{"formula": "Pt3Au", "sg": "Pm-3m", "xc": "DFT (PBEsol)", "calculated electronic band gap [eV]": 0.00}
{"formula": "K2Sb2ZrS6", "sg": "P-3, No. 147", "xc": "MACE-MPA-0 (machine-learned potential)", "minimum optical phonon frequency ω_min at the Γ point (imaginary modes negative) [cm^-1]": 51.78}
{"formula": "Hf3ZrO8", "sg": "P-42m, No. 111", "xc": "SevenNet-l3i5 (machine-learned potential)", "average volume per atom [Å^3/atom]": 11.4}
{"formula": "KPb2", "sg": "Fd-3m, No. 227", "xc": "DFT (PBE)", "average volume per atom [Å^3/atom]": 37.0, "lab value": "KPb2 (P63/mmc): volume 34.44 Å³/atom (diffraction)"}
{"formula": "NiAs-type MoN", "sg": "P63/mmc", "xc": "DFT (LDA)", "mean density of states in a window of roughly ±0.2 eV centred on E_F [states/eV per atom]": 0.458}
{"formula": "Al2PSb", "sg": "R3m", "case": "at 4 GPa", "xc": "DFT (r2SCAN)", "minimum optical phonon frequency ω_min at the Γ point (imaginary modes negative) [cm^-1]": 73.32}
{"formula": "S", "sg": "P3121", "xc": "HSE06@PBE", "calculated electronic band gap [eV]": 3.61, "lab value": "S (Fddd): band gap 2.5 eV"}
{"formula": "VTaC2", "sg": "P-6m2, No. 187", "xc": "DFT (r2SCAN)", "mean density of states in a window of roughly ±0.2 eV centred on E_F [states/eV per atom]": 0.450, "average Fermi velocity [10⁵ m/s]": 3.848}
{"formula": "NaCl-type SrSe", "xc": "DFT (PBEsol)", "direction-averaged hole mass m_h (harmonic mean) [mₑ]": 0.404}
{"formula": "NdMn2Si2", "sg": "I4/mmm, No. 139", "xc": "MACE-MPA-0 (machine-learned potential)", "average volume per atom [Å^3/atom]": 16.8, "lab value": "volume 16.98 Å³/atom (diffraction)"}
{"formula": "Bi6S2Se3Te4", "sg": "Cm, No. 8", "xc": "PBE+D3(BJ)", "Bi-site bond length averaged over the 6 nearest neighbours [Å]": 3.012}
{"formula": "Na3PaF8", "sg": "I4/mmm", "case": "+2.4% uniaxial strain along [001]", "xc": "DFT (PBEsol)", "ε(0)": 7.1}
{"formula": "body-centered cubic Ag", "xc": "DFT (PBEsol)", "remark": "doubtful", "mean density of states in a window of roughly ±0.2 eV centred on E_F [states/eV per atom]": 0.292}
{"formula": "MoO2Br2", "sg": "Cc, No. 9", "case": "+4.5% shear strain between [001] and [010]", "xc": "DFT (LDA)", "calculated electronic band gap [eV]": 0.46}
{"formula": "Zn4SnSiO8", "sg": "I-4, No. 82", "xc": "DFT (PBEsol)", "compression modulus [GPa]": 116}
{"formula": "Sn2CGe", "sg": "R3m, No. 160", "case": "+1.5% biaxial strain in the (0001) plane", "xc": "revPBE", "calculated electronic band gap [eV]": 0.00}